Computed values

Formula, Symmetry, Case, Theory, Remark, Result, lab value
xenotime YPO₄, I4₁/amd, "+2.25% shear, axes [100] and [001]", GGA-PBEsol, -, strain energy 1.384 meV atom⁻¹; shear stress component 1.649 GPa, -
Al1 Cl4 Li1, -, nanosheet, GGA-PBE, -, electron affinity 3.05 eV, -
Al2 O5 Sn1, Cmcm, +0.8% biaxial strain parallel to (001), GGA-PBEsol, -, strain energy 1.218 meV atom⁻¹; avg. in-plane stress (+ = tension) 2.327 GPa, -
Al8 Fe4 Th1, I4/mmm, -, GGA-PBEsol, without LO-TO splitting, highest phonon wavenumber at q = 0 (without LO–TO splitting) 365 cm-1, -
Ga2Al2GeO8, C2/m, -2.4% uniaxial strain along [001], GGA-PBE, -, mh* (harmonic average over directions) 3.663 m_0; strain energy 4.566 meV atom⁻¹; tension-positive uniaxial stress -5.403 GPa, -
Cd1 O6 W1 Zn2, Imm2, -, LDA+U, -, electron band mass 0.43 m_0, -
ordered AlAs₀.₄Sb₀.₆, I4̄m2, -, GGA-PBEsol, -, elastic modulus C13 45.21 GPa; elastic modulus C33 88.29 GPa; elastic modulus C44 40.60 GPa, -
LuFeO3, P63cm, "-2.4% uniaxial strain along [0001], other dimensions held", GGA-PBE, -, largest single-site spin moment (m_max) 3.396 Bohr magnetons; strain energy 5.461 meV atom⁻¹; tension-positive uniaxial stress -6.354 GPa, "LuFeO3 (P63cm): ordered moment = 2.84 μB (for Fe, at 6 K, by neutron diffraction, on a bulk sol-gel sample)"
C2 Ta1 W1, R3̄m, -, DFT-LDA, -, cell volume per atom 10.4 Å³ per atom, -
C1 Ge1 Sn2, R3m, -0.5% biaxial strain parallel to (101̄0), GGA-PBE, -, cell volume per atom 22.8 Å³ per atom, -
Al2 Ga2 N1 P3, R3m, under 1.5 GPa pressure, PBEsol+D3(BJ), -, calculated band gap 0.00 eV, -
Cu2 Pb1 S4 Zn1, I4̄, -, PET-OMat-S (machine-learned potential), -, cell volume per atom 21.2 Å³ per atom, -
Mo3 Re1 S8, Pmm2, -, GFN1-xTB (tight binding), doubtful: it relaxed to a cell whose proportions differ from the given one's by over 8%, density of states N(E) averaged over approximately EF ± 0.4 eV 0.273 states/eV per atom, -
Bi2AlFeO6, Amm2, -, RPBE, -, largest single-site spin moment (m_max) 3.581 Bohr magnetons, -
SiGe, Cm, +2.4% biaxial strain in the (001) plane, GFN1-xTB (tight binding), -, strain energy 10.65 meV atom⁻¹; avg. in-plane stress (+ = tension) 2.991 GPa, -
Al2 In1 Sb3, P3m1, -, DFT-LDA, -, cell volume per atom 30.1 Å³ per atom, -